Calculated properties

vdW-DF-cx predicts that Hf4Co (space group Ibam) has a density of states within about 0.2 eV of the Fermi level of 1.135 states/eV per atom.

r²SCAN predicts that Fe2AgGa3 (space group P4/mmm) (on the lattice of Fe2AgAl3) has a magnetic moment of 0.62 μB/atom.

DFT-LDA gives NbSn2S2Se4 (space group P3m1) (+2.4% biaxial strain in the (0001) plane, other dimensions held) a density of states within about 0.2 eV of the Fermi level of 0.673 states/eV per atom.

PET-OMat-S (machine-learned potential) gives Ac2O3 (actinium oxide) (space group P-3m1) (-3% biaxial strain in the (0001) plane, other dimensions held) an energy relative to the unstrained cell of 32.01 meV/atom and a mean in-plane stress, positive in tension of -9.816 GPa.

PET-OMAD-S (machine-learned potential) predicts that LuYMg6 (space group P4/mmm) has a volume of 24.3 Å³/atom.

HSE predicts that Mn4Pd5 (space group I4/mmm) (remark: not the ground state) has a density of states within about 0.2 eV of the Fermi level of 0.271 states/eV per atom, a spin polarisation near the Fermi level of -14.22 % and a largest spin moment on one atom of 4.373 μB.

WC gives Ca3HfZrO7 (space group I4mm) (remark: doubtful: it includes the strain energy of another functional's geometry) a formation energy of -3.34 eV/atom.

LAK gives InAl2N2As (space group P3m1) (remark: doubtful: it includes the strain energy of another functional's geometry) a formation energy of -0.80 eV/atom.

TM predicts that Zr3PbC (space group Cmcm) (on the lattice of Zr3GaC) has a density of states within about 0.2 eV of the Fermi level of 0.504 states/eV per atom.

PBEsol+DMFT gives Ti4O5 (space group I4/m) (+2% biaxial strain in the (100) plane, other dimensions held) a largest lasting moment of a d shell in the paramagnet of 0.227 μB, a largest instantaneous moment of a d shell of 1.448 μB and a mass enhancement of the quasiparticles of 1.407.

r2SCAN+SOC predicts that Nb2V3Mo (space group R-3m) (-1% biaxial strain in the (0001) plane) (remark: doubtful: the average over energy may be far from the value at the Fermi level itself, and can even change the other way) has a density of states within about 0.2 eV of the Fermi level of 0.676 states/eV per atom.

optPBE-vdW gives Fe5Pt3 (space group I-4m2) a magnetic moment of 1.87 μB/atom.

PET-OMat-S (machine-learned potential) predicts that AuAg2Sn2 (space group Pmma) (remark: without LO-TO splitting) has a highest zone-center phonon of 158 cm-1.

MACE-MPA-0 (machine-learned potential) gives Sr2AuZn3 (space group Imm2) a lowest optical phonon at the zone centre (negative if imaginary) of 21.54 cm⁻¹.

r²SCAN predicts that Hf3Ru4Al (space group R-3m) has a formation energy of -0.85 eV/atom.

DFT-LDA gives Ta2IrO6 (space group P-3m1) a formation energy of -2.39 eV/atom.

PET-MAD-S 1.6+D3(BJ) (machine-learned potential) gives GaSCl (space group P21/m) a formation energy of -1.11 eV/atom.

GGA-PBEsol predicts that CuPN2 (space group I-42d) (-1.6% uniaxial strain along [001]) has an onset of strong absorption (10 per μm) of 3.083 eV, a reflectance at 589 nm of 23.07 %, a refractive index at 589 nm of 2.848, an extinction coefficient at 589 nm of 0.020, a refractive index at 193 nm of 2.254 and an extinction coefficient at 193 nm of 0.870.

HSE gives Na2MgH4 (space group I4/mmm) a lowest optical phonon at the zone centre (negative if imaginary) of 97.74 cm⁻¹.

GGA-PBEsol gives Pb2HgSe2Cl2 (space group C2/m) (on the lattice of Pb2HgS2Cl2) a hole mass (harmonic mean over directions) of 0.910 m_e.

r²SCAN predicts that AuAl3In2Se8 (space group P-4) has an electron effective mass of 0.19 m_e.

GW (G0W0 from HSE06) gives BaPb2Te3 (space group P-3m1) (-1% biaxial strain in the (0001) plane) a theoretical band gap of 2.01 eV.

r²SCAN predicts that MgGeTl2In2O8 (space group Cm) has a theoretical band gap of 0.94 eV.

GGA-PBEsol gives V2Al (space group I4/mmm) a volume of 13.8 Å³/atom.

HISS gives Li14Mn2O9 (space group P-3) (+3% biaxial strain in the (0001) plane) a largest spin moment on one atom of 4.143 μB, an energy relative to the unstrained cell of 7.424 meV/atom and a mean in-plane stress, positive in tension of 4.115 GPa.

GGA-PBEsol gives W3VCrN5 (space group R3m) (remark: not the ground state) a volume of 9.4 Å³/atom.

HSE06+D3 gives rhombohedral antimony(III) telluride (+3.38% shear strain between [1-100] and [0001]) a theoretical band gap of 0.37 eV. In the lab, unstrained Sb2Te3 (layered quintuple-layer structure, R-3m) shows a band gap of 0.2 eV (scanning tunneling spectroscopy).

SevenNet-0 (machine-learned potential) predicts that Zn5HgSiO8 (space group Immm) has a volume of 11.3 Å³/atom.

MACE-MPA-0 (machine-learned potential) gives Nb4AlSn (space group I422) a formation energy of -0.06 eV/atom.

GGA-PBEsol predicts that Sc4Sb2PTe (space group P4/mmm) has a bulk modulus of 79 GPa.

r²SCAN gives YSc3In2N6 (space group Amm2) (-3.6% biaxial strain in the (001) plane) an energy relative to the unstrained cell of 40.51 meV/atom and a mean in-plane stress, positive in tension of -14.43 GPa.

r2SCAN+D3(BJ) gives C17H15NS4 (space group P1) (remark: doubtful: the cell isn't fully relaxed; without LO-TO splitting) a highest zone-center phonon of 3218 cm-1.